Simulation summary

Calculations on MnTlAl2 (space group I4/mmm) with PET-OMat-S (machine-learned potential) (remark: not the ground state; without LO-TO splitting) yield a highest Γ-point phonon frequency of 261 cm-1.
With PET-OMAD-S (machine-learned potential), we obtain for SrHg2Sn2 (space group I4/mmm) (remark: without LO-TO splitting) a highest Γ-point phonon frequency of 139 cm-1.
Calculations on CaAg2In (space group Fm-3m) (P = 1.5 GPa) with r2SCAN (remark: without LO-TO splitting) yield a highest Γ-point phonon frequency of 205 cm-1.
Calculations on LaYCu2Al6 (space group Amm2) with r2SCAN (remark: without LO-TO splitting) yield a highest Γ-point phonon frequency of 362 cm-1.
With PBEsol, we obtain for ZrRh2Ni (space group P4/mmm) (remark: without LO-TO splitting) a highest Γ-point phonon frequency of 233 cm-1.
Calculations on H (space group I4/mmm) (at 1 GPa) with HSE06+D3 (remark: without LO-TO splitting) yield a highest Γ-point phonon frequency of 4354 cm-1. Measurements on H2 (P63/mmc) at ambient pressure find a highest zone-centre phonon of 4150 cm⁻¹ (coherent Raman spectroscopy of the Q1(0) vibron).
Calculations on SnGeO4 (space group Cmmm) with r2SCAN (remark: without LO-TO splitting) yield a highest Γ-point phonon frequency of 808 cm-1.
With vdW-DF3-opt1, we obtain for Ta2MoNi (space group P4/mmm) (remark: without LO-TO splitting) a highest Γ-point phonon frequency of 244 cm-1.